Calculated properties

InB2P2As (I-4m2), Te substituting for P, 1 in 10 / PET-OMat-S (machine-learned potential) / substitution energy: 1.59 eV
demicheleite-(Br) (BiSBr) (Pnma) / r2SCAN+D3(BJ) / computed widest gap near the Fermi level: 2.333 eV / computed gap between filled and empty levels: 2.333 eV [experiment: band gap = 1.88 eV (SbSI type)]
(010) FeNiB surface (Ima2, orthorhombic), 10.0 Å film / DFT-PBEsol / mean distance to the nearest neighbour: 2.038 Å / distance between the film's outermost nuclei: 9.045 Å / shortest distance between two atoms: 1.886 Å
PbSbO2Br (I4mm), (100) surface, 7.9 Å film / HSE06@PBE / ionization potential: 6.23 eV
CSi3 (R3m), (11-20) surface, 8.5 Å film / DFT-r2SCAN / work function: 4.85 eV
GdEuO2 (R3m), (11-20) surface, 3.8 Å film / DFT-PBE (remark: doubtful) / density of states within about 0.2 eV of the Fermi level: 1.130 states/eV per atom / spin polarisation near the Fermi level: 3.08 %
β-tin Si / vdW-DF-cx / volume: 15.5 Å³/atom [experiment: Si (Fd-3m): volume = 20.02 Å³/atom (300 K, diffraction)]
(11-20) TiP-type ZrAs surface, 3.8 Å film / DFT (LDA) / computed band gap: 0.00 eV [experiment: bulk ZrAs (P63/mmc): band gap = 0 eV (metallic, no gap)]
PtCu2 (I4/mmm), (001) surface, 14.7 Å film / DFT (LDA) / density of states within about 0.2 eV of the Fermi level: 0.405 states/eV per atom
Ga₄Al₂Sb₃N₃ (Pm, monoclinic) / BLYP / density of states within about 0.4 eV of the Fermi level: 0.206 states/eV per atom
NiCoAl (F-43m), (110) surface, 5.8 Å film / MEAM (force field) / surface energy: 1.20 J/m2
(110) WCu surface (P4/mmm, tetragonal), 3.7 Å film / PET-OMAD-S (machine-learned potential) / surface energy: 2.37 J/m2
Ge3N4 (I-43d), neutral Ge interstitial, 28-atom cell, N-rich / DFT-r2SCAN (remark: doubtful: it includes the strain energy of another functional's geometry) / formation energy: 8.73 eV
MnZnTe₂ (P-3m1, trigonal) / DFT (LDA) / density of states within about 0.2 eV of the Fermi level: 0.474 states/eV per atom / mean Fermi velocity: 3.695 10⁵ m/s / spin polarisation near the Fermi level: 0.62 % / largest spin moment on one atom: 4.313 μB
B3 BeS / DFT-PBEsol / static dielectric constant: 7.3
In₂ScGaO₆ (R3, rhombohedral) / DFT-r2SCAN / shear modulus (Hill average): 80.44 GPa / Young's modulus (Hill average): 211.1 GPa / highest zone-centre vibration of the computed cell: 650.9 cm⁻¹ / energy of mixing from InScO3 and InGaO3 in the R3c structure: 4.220 meV/atom / Poisson's ratio (Hill average): 0.312 / longitudinal speed of sound in a polycrystal: 6.840 km/s
CrSBr (Pmmn, orthorhombic), ultrathin sheet, 1 layer / r2SCAN+rVV10 / largest spin moment on one atom: 2.776 μB
(11-20) La₃ScGe₃ surface (P-6m2, hexagonal), 9.4 Å film / DFT-r2SCAN / electron affinity: 2.97 eV
(001) TiSi2-type TiGe₂ surface, 8.7 Å film / DFT-PBEsol / work function: 4.05 eV
SrTiGeO5 (P21/c), Ga substituting for Ge, 1 in 4 / DFT-PBEsol / largest spin moment on one atom: 0.197 μB
NbS₂, neutral v_S in a sheet, 36-atom cell / DFT (LDA) / density of states within about 0.4 eV of the Fermi level: 0.386 states/eV per atom
PdSeS (Pca2₁, orthorhombic) / optB88-vdW (remark: doubtful: it includes the strain energy of another functional's geometry) / formation energy: -0.25 eV/atom
CuTaS3 (Pnma) / DFT-PBEsol / volume: 19.1 Å³/atom [experiment: volume = 19.80 Å³/atom (diffraction)]
(110) B2 RuTi surface, 8.7 Å film / PET-OMat-S (machine-learned potential) / surface energy: 2.52 J/m2